Simulation summary

formula & space group & case & functional & remark & result & measured \\
\hline
tetragonal HfCuN₂ & I4₁/amd, No. 141 & - & TASK & - & average DOS within approximately ±0.2 eV of the Fermi level 0.294 states/eV per atom & - \\
trigonal Ga₃Co₂ & P3̄m1, No. 164 & - & OFR2 & - & average DOS within approximately ±0.2 eV of the Fermi level 0.819 states/eV per atom & - \\
tetragonal PdIr & I4₁/amd, No. 141 & - & GGA-PBEsol & - & average DOS within approximately ±0.2 eV of the Fermi level 1.094 states/eV per atom; mean carrier speed at the Fermi energy 4.038 10⁵ m/s; G_Hill 133.2 GPa; polycrystalline Young's modulus (Hill) 347.6 GPa; elastic stiffness constant C11 425.9 GPa; elastic stiffness constant C12 233.0 GPa & - \\
epsilon-SnAg₃ & - & applied [010]–[001] shear of +3% & OFR2 & - & average DOS within approximately ±0.2 eV of the Fermi level 0.283 states/eV per atom & - \\
trigonal Co₃Fe₂ & P3m1, No. 156 & -2% strain applied along the [0001] axis & r²SCAN & - & average DOS within approximately ±0.2 eV of the Fermi level 0.920 states/eV per atom; spin polarization ratio near the Fermi energy -72.93 %; maximum spin magnetic moment on a single atom 2.791 μB; ΔE vs. the undeformed cell 5.083 meV/atom; σ (uniaxial, tension positive) -6.209 GPa & - \\
anti-rutile Ti₂N & - & applied [110]–[001] shear of +4.5% & r2SCAN-L & - & average DOS within approximately ±0.2 eV of the Fermi level 0.483 states/eV per atom & - \\
monoclinic Co₂Ti₃ZrGe₂ & Pm, No. 6 & - & MS-B86bl & - & average DOS within approximately ±0.2 eV of the Fermi level 0.795 states/eV per atom & - \\
orthorhombic CuW & Pmma, No. 51 & - & vdW-DF3-opt1 & - & average DOS within approximately ±0.2 eV of the Fermi level 0.601 states/eV per atom; mean carrier speed at the Fermi energy 4.674 10⁵ m/s & - \\
tetragonal AlIr₆Zr & P4/mmm, No. 123 & +1% strain applied along the [001] axis & vdW-DF-cx & - & average DOS within approximately ±0.2 eV of the Fermi level 0.878 states/eV per atom & - \\
A15 V3Sn & Pm-3n & - & HSE12s & - & average DOS within approximately ±0.2 eV of the Fermi level 0.775 states/eV per atom & - \\
tetragonal AgPt₆Zr & P4/mmm, No. 123 & under biaxial strain of -2.4% in the (001) plane & WC & - & average DOS within approximately ±0.2 eV of the Fermi level 0.807 states/eV per atom & - \\
Sc4SSe5 & C2/m & - & AM05 & - & average DOS within approximately ±0.2 eV of the Fermi level 0.137 states/eV per atom & - \\
BaCa2Al & Cmcm & - & r²SCAN & - & average DOS within approximately ±0.2 eV of the Fermi level 0.963 states/eV per atom; G_Hill 10.89 GPa; polycrystalline Young's modulus (Hill) 27.67 GPa; ν_VRH 0.270; longitudinal wave velocity of the polycrystalline aggregate 3.702 km/s; transverse wave speed cT in a polycrystalline solid 2.078 km/s & - \\
orthorhombic LaCa₃Se₄ & Cmmm, No. 65 & in the Sr₃LaSe₄ lattice & r²SCAN & - & average DOS within approximately ±0.2 eV of the Fermi level 0.336 states/eV per atom & - \\
BaIrRh2In4 & R-3m & +4.5% biaxial strain in the (11-20) plane & optB88-vdW & - & average DOS within approximately ±0.2 eV of the Fermi level 0.567 states/eV per atom & - \\
trigonal SbAlB₂P₄ & P3m1, No. 156 & - & rVV10 & - & average DOS within approximately ±0.2 eV of the Fermi level 0.227 states/eV per atom & - \\
Sn2CuIn2 & C2/m & - & LDA & doubtful & average DOS within approximately ±0.2 eV of the Fermi level 0.381 states/eV per atom & - \\
Re4FeAl5 & P4/mmm & - & PBEsol+SOC & - & average DOS within approximately ±0.2 eV of the Fermi level 1.017 states/eV per atom & - \\
cubic Ru & Fm3̄m, No. 225 & - & GGA-PBEsol & - & average DOS within approximately ±0.2 eV of the Fermi level 1.040 states/eV per atom; mean carrier speed at the Fermi energy 6.962 10⁵ m/s; G_Hill 208.4 GPa; polycrystalline Young's modulus (Hill) 520.3 GPa; elastic stiffness constant C11 527.6 GPa; elastic stiffness constant C12 253.4 GPa & Ru (P63/mmc): shear modulus 172.6 GPa; Ru (hcp, P63/mmc): Young's modulus 414 GPa (293 K, static) \\
cubic CdCu₄Zr & F4̄3m, No. 216 & - & r2SCAN-L & - & average DOS within approximately ±0.2 eV of the Fermi level 0.254 states/eV per atom & - \\
monoclinic NiCo₂TiSi₄ & Pm, No. 6 & - & r²SCAN & - & average DOS within approximately ±0.2 eV of the Fermi level 0.492 states/eV per atom & - \\
orthorhombic NiIrFeV & Pmmm, No. 47 & under biaxial strain of -1% in the (001) plane & LDA & doubtful & average DOS within approximately ±0.2 eV of the Fermi level 0.734 states/eV per atom; mean carrier speed at the Fermi energy 2.994 10⁵ m/s; spin polarization ratio near the Fermi energy -23.58 %; maximum spin magnetic moment on a single atom 1.716 μB & - \\
trigonal Mo₅WN₃ & P3m1, No. 156 & - & optB86b-vdW & - & average DOS within approximately ±0.2 eV of the Fermi level 0.560 states/eV per atom & - \\
hexagonal PbZnCe & P6₃/mmc, No. 194 & - & GGA-PBEsol & doubtful & average DOS within approximately ±0.2 eV of the Fermi level 2.882 states/eV per atom & - \\
CaMn2Sb2 & P-3m1 & +1% biaxial strain in the (0001) plane & GGA-PBEsol & not the ground state & average DOS within approximately ±0.2 eV of the Fermi level 1.121 states/eV per atom; spin polarization ratio near the Fermi energy -40.57 %; maximum spin magnetic moment on a single atom 2.985 μB; ΔE vs. the undeformed cell 1.019 meV/atom; mean in-plane stress (negative in compression) 0.653 GPa & unstrained CaMn2Sb2 (trigonal CaAl2Si2-type, P-3m1): ordered moment 2.8 μB (for Mn, neutron diffraction) \\
orthorhombic Hf₂TaP₃ & Immm, No. 71 & under 3 GPa pressure & SCAN & - & average DOS within approximately ±0.2 eV of the Fermi level 0.482 states/eV per atom & - \\
orthorhombic SnHgS₂ & Amm2, No. 38 & - & TASK & - & average DOS within approximately ±0.2 eV of the Fermi level 0.329 states/eV per atom; mean carrier speed at the Fermi energy 7.723 10⁵ m/s & - \\
tetragonal Ag₂CaSi₂ & I4/mmm, No. 139 & under biaxial strain of +2.4% in the (100) plane & r2SCAN+rVV10 & - & average DOS within approximately ±0.2 eV of the Fermi level 0.281 states/eV per atom; ΔE vs. the undeformed cell 11.42 meV/atom; mean in-plane stress (negative in compression) 3.827 GPa & - \\
hexagonal ReMoTe₄ & P6̄m2, No. 187 & - & r2SCAN+rVV10 & - & average DOS within approximately ±0.2 eV of the Fermi level 0.558 states/eV per atom & - \\
Bi-I & - & -0.75% strain applied along the [112̄0] axis & WC & doubtful: the k-mesh, or the interpolation on it, may be too coarse & average DOS within approximately ±0.2 eV of the Fermi level 0.124 states/eV per atom & - \\
tetragonal Sn₂Mn & I4/mcm, No. 140 & - & SCAN & - & average DOS within approximately ±0.2 eV of the Fermi level 0.437 states/eV per atom; spin polarization ratio near the Fermi energy -13.58 %; maximum spin magnetic moment on a single atom 2.658 μB & ordered moment 2.33 μB (for Mn) \\
hexagonal TiO & P6̄2m, No. 189 & - & GGA-PBEsol & doubtful: the average over energy may be far from the value at the Fermi level itself, and can even change the other way & average DOS within approximately ±0.2 eV of the Fermi level 0.152 states/eV per atom & - \\